Calculated properties

crystal & space group & theory & average volume per atom [Å^3/atom] & experiment \\
\hline
Mg$_{3}$ZnBi & P2$_{1}$/m, no. 11 & DFT-r2SCAN & 23.0 & - \\
Y$_{4}$Mg$_{5}$In & C2/m, no. 12 & DFT-r2SCAN & 26.3 & - \\
ScHfCoRh & F-43m & DFT-r2SCAN & 16.4 & - \\
FeCoRuGe & F-43m & DFT-r2SCAN & 12.5 & - \\
In$_{2}$I$_{2}$Br & P1, no. 1 & r²SCAN+rVV10 & 40.1 & - \\
LiRuPdSi & F-43m & DFT-r2SCAN & 12.2 & - \\
calcite-type VBO$_{3}$ & - & r²SCAN+U & 9.0 & volume 8.64 Å³/atom (diffraction) \\
LiHfNiGa & F-43m & DFT-r2SCAN & 13.7 & - \\